| Formula | Symmetry | System | Method | Remark | Result | experiment |
|---|---|---|---|---|---|---|
| HfTi3O8 | P2/m | - | DFT-PBEsol | - | calculated smallest direct gap 1.998 eV | - |
| 2H-silicon carbide | - | initial structure: wurtzite | DFT-PBEsol | - | static dielectric constant 10.6 | SiC (cubic): static permittivity 9.72 (298 K, from infrared) |
| Bi2Sb4Te9 | P-3m1 | - | PET-MAD-S 1.6+D3(BJ) (machine-learned potential) | - | volume 33.6 Å³/atom | - |
| HfZrSnSe6 | - | sheet, +3% biaxial strain in its plane | DFT-PBE | - | electron affinity 5.37 eV | - |
| In2GaP2As | Imm2 | - | DFT-r2SCAN | - | lowest optical phonon at the zone centre (negative if imaginary) 69.73 cm⁻¹ | - |
| GaAlO3 | Cm | -3% isotropic strain within the (001) plane | PET-OMAD-S (machine-learned potential) | - | volume 9.6 Å³/atom | - |
| InGaN2 | Cm | under uniaxial strain of +1.6% in the [100] direction, other dimensions fixed | GFN1-xTB (tight binding) | - | energy relative to the unstrained cell 1.781 meV/atom; uniaxial stress, positive in tension 2.315 GPa | - |
| ZnPtAgGa | F-43m | - | DFT-PBE | - | formation energy -0.21 eV/atom | - |
| B2 CoGa | - | under uniaxial strain of -2.4% in the [110] direction | AM05 | - | lowest optical phonon at the zone centre (negative if imaginary) 239.3 cm⁻¹ | - |
| ScYAlN3 | P3m1 | - | GW (G0W0@PBE) | - | calculated smallest direct gap 2.353 eV | - |
| KScHf2O6 | Amm2 | - | SevenNet-l3i5 (machine-learned potential) | - | volume 14.0 Å³/atom | - |
| γ-copper(I) bromide | F-43m | under uniaxial strain of +2% in the [111] direction, other dimensions fixed | PET-OMAD-S (machine-learned potential) | without LO-TO splitting | highest zone-center phonon frequency 136 cm-1 | unstrained CuBr (F-43m): highest zone-centre phonon 138 cm⁻¹ (single crystal, 80 K, Raman) |
| Mn2CoNi | Pmmm | +2% isotropic strain within the (001) plane | DFT (LDA) | - | density of states within about 0.4 eV of the Fermi level 1.364 states/eV per atom; largest spin moment on one atom 2.085 μB | - |
| hexagonal gadolinium oxide | P-3m1 | - | rigid-ion Morse (force field) | - | energy relative to the Ia-3 structure 116.3 meV/atom | - |
| Ga3PAs2 | P63mc | +1.6% biaxial (10-10) strain at constant perpendicular cell length | HSE06@PBE | - | calculated smallest direct gap 1.293 eV | - |
| TiWAs2 | Imm2 | +1% isotropic strain within the (010) plane | rSCAN | - | volume 16.5 Å³/atom | - |
| Mg2HgZnO4 | P4/mmm | +0.5% isotropic strain within the (100) plane | DFT-PBEsol | - | density of states within about 0.2 eV of the Fermi level 0.101 states/eV per atom; energy relative to the unstrained cell 0.111 meV/atom; mean in-plane stress, positive in tension 0.546 GPa | - |
| Ba2YTi3O8 | P4/mmm | sheared by +1.5% between the [001] and [100] axes | DFT-PBE | - | density of states within about 0.4 eV of the Fermi level 0.320 states/eV per atom; energy relative to the unstrained cell 0.698 meV/atom; shear stress 1.140 GPa | - |
| Ba2CuTeSe6 | I4/m | at 1.5 GPa | DFT-r2SCAN | - | change in volume -3.230 % | - |
| MgCu2O3 | Cmc21 | - | DFT-PBE | - | density of states within about 0.4 eV of the Fermi level 0.842 states/eV per atom | - |
| InGaTe2 | - | sheet | PBE+D3 | doubtful | ionization energy 5.35 eV | - |
| Na2HgI4 | I-4 | - | DFT-r2SCAN | - | formation energy -1.08 eV/atom | - |
| SnGe2C3 | Imm2 | - | DFT-PBEsol | - | lattice constant a 3.329 Å; lattice constant b 10.01 Å; lattice constant c 4.731 Å; density 6.321 g/cm³; mean distance to the nearest neighbour 2.003 Å | - |
| YInF6 | P4/mmm | -1.5% biaxial strain in the (110) plane | r2SCAN+SOC | - | mean electron effective mass 0.59 m_e | - |